HSE06+D3 run on PbTe (Cmcm) finished: calculated least direct gap = 1.22 eV, calculated band gap with spin-orbit coupling = 0.11 eV, density = 8.80 g/cm³, energy above competing phases = 45 meV/atom [expt.: PbTe (Fm-3m): density = 8.16 g/cm³ (300 K); PbTe (cubic, Fm-3m): band gap = 0.29 eV (300 K); PbTe (rocksalt, Fm-3m): smallest direct gap = 0.32 eV (300 K)]
HSE06 run on Na2Si4O9 (sodium tetrasilicate) (#12) finished: calculated least direct gap = 6.45 eV
HSE06 run on RbKAl2Ta2O6F6 (#44) finished: calculated least direct gap = 5.93 eV
HSE06 run on Hf6O11F2 (P-1) finished: calculated least direct gap = 5.95 eV
HSE06 run on BaYbS2 (#166) finished: calculated least direct gap = 0.87 eV
HSE06 run on Pb2Ta2O7 (lead pyrotantalate) (#36) finished: calculated least direct gap = 4.12 eV
HSE06 run on BaLa2AlO4N (I4/mcm) finished: calculated least direct gap = 2.67 eV
HSE06 run on K2Si2O5 (dipotassium disilicate) (#56) finished: calculated least direct gap = 6.29 eV
HSE06 run on MgTiN2 (Fd-3m) finished: calculated least direct gap = 1.00 eV, density = 4.30 g/cm³, energy above competing phases = -120 meV/atom
HSE06 run on MgRuSi (#43) finished: calculated least direct gap = 1.38 eV, calculated band gap with spin-orbit coupling = 0.69 eV
HSE06 run on Cu2GeS3 (copper germanium sulphide) (#36) finished: calculated least direct gap = 0.54 eV, calculated band gap with spin-orbit coupling = 0.54 eV, density = 4.39 g/cm³, energy above competing phases = 21 meV/atom [expt.: Cu2GeS3 (Cc): band gap = 1.65 eV (powder, 295 K, quantum-efficiency edge); Cu2GeS3 (tetragonal): density = 4.45 g/cm³]
HSE06 run on KNaSnS3 (#62) finished: calculated least direct gap = 2.04 eV, calculated band gap with spin-orbit coupling = 2.04 eV
HSE06 run on CuMg2AlTe4 (#82) finished: calculated least direct gap = 2.57 eV
HSE06 run on CuBeAlO3 (#166) finished: calculated least direct gap = 3.70 eV
HSE06 run on MgCO3 (magnesium carbonate) (#155) finished: calculated least direct gap = 7.13 eV
HSE06 run on Sb4SiTe7 (#164) finished: calculated least direct gap = 0.53 eV, calculated band gap with spin-orbit coupling = 0.12 eV
HSE06 run on HfZr2O6 (#14) finished: calculated least direct gap = 5.40 eV, calculated band gap with spin-orbit coupling = 5.39 eV, density = 7.23 g/cm³, energy above competing phases = 0 meV/atom
HSE06 run on SrCu2O4 (#69) finished: calculated least direct gap = 2.92 eV, density = 4.70 g/cm³, energy above competing phases = 15 meV/atom
HSE06 run on GaVO4 (I-4) finished: calculated least direct gap = 5.25 eV, calculated band gap with spin-orbit coupling = 4.98 eV
r²SCAN+U run on LiFe5O8 (lithium pentaferrite) (#212) finished: calculated least direct gap = 2.48 eV
HSE06 run on ZrPtSn (#216) finished: calculated least direct gap = 2.17 eV
HSE06 run on Ca2NdN2Cl (#164) (remark: 4f levels left out) finished: calculated least direct gap = 2.15 eV, calculated band gap with spin-orbit coupling = 2.11 eV
r²SCAN+U run on PbHfO3 (lead hafnium oxide) (#167) finished: calculated least direct gap = 3.20 eV [expt.: PbHfO3 (perovskite, Pbam): band gap = 3.4 eV (optical measurement)]
r²SCAN+rVV10 run on InAl3Sb4 (Pmn21) finished: calculated least direct gap = 1.16 eV